* Ba2ZnGe2OS6 [P-421m]: a hybrid's calculation of manganese's light (HSE06 ΔSCF on r2SCAN+U's structure, scaled to measurement) Mn²⁺ photoluminescence (PL) energy 1.96 eV
* beryllium-doped GaAs containing 40 mol% AlAs, with a dopant concentration of 10^19 cm⁻³, grown at 650 °C and anion share 0.3: r2SCAN log10 hole carrier concentration (cm-3) 19.00, acceptor energy level 0.0352 eV, dopant supersaturation -0.133 eV
* ScRuGe [P-62m]: r²SCAN crystal density 7.51 g cm⁻³, decomposition energy (negative if stable) -120 meV atom⁻¹, cohesive energy per atom 5.58 eV atom⁻¹, DOS(E_F) 0.28 per eV per atom
* RbBi2Br7 [P-1], H interstitial: the study of a defect (r2SCAN+rVV10, against HSE06's band edges) H⁺ interstitial formation energy at the valence band edge -0.65 eV, defect formation energy (DFE) with E_F at the center of the band gap, under defect-favoring growth conditions 1.20 eV
* Ta2MoAu [Fm-3m]: r2SCAN+rVV10 volume 17.0 A^3/atom
* PbHfS3 [Pnma]: r2SCAN+rVV10 crystal density 6.81 g cm⁻³, decomposition energy (negative if stable) -17 meV atom⁻¹, cohesive energy per atom 5.17 eV atom⁻¹ [lab value: density = 6.84 g/cm³ (orthorhombic, X-ray density)]
* TlAlSi2As4 [Ima2]: r2SCAN+rVV10 crystal density 4.43 g cm⁻³, decomposition energy (negative if stable) 149 meV atom⁻¹, cohesive energy per atom 3.57 eV atom⁻¹
* RbLiO [Pnma]: r²SCAN volume 16.9 A^3/atom [lab value: volume = 17.11 Å³/atom (diffraction)]
* NdNi2Sb2 [P4/nmm], (100)-oriented surface: RPBE DFT (RPBE) adsorption energy for C* 2.79 eV
* Li2La3Rh7 [R-3m]: r²SCAN theoretical VBM–CBM gap 0.00 eV
* La3Fe2Si2P [I4/mmm]: r²SCAN ΔH_f -0.78 eV atom⁻¹
* magnesium-doped GaAs with a dopant concentration of 10^17.35 cm⁻³, annealed at 550 °C after growth at 720 °C, an anion share of 0.4 and a hydrogen partial pressure of 10^−1 bar: HSE (33% exact exchange) defect energies in mass action (remark: an upper limit) log10 of the compensating charge concentration in cm⁻³ 12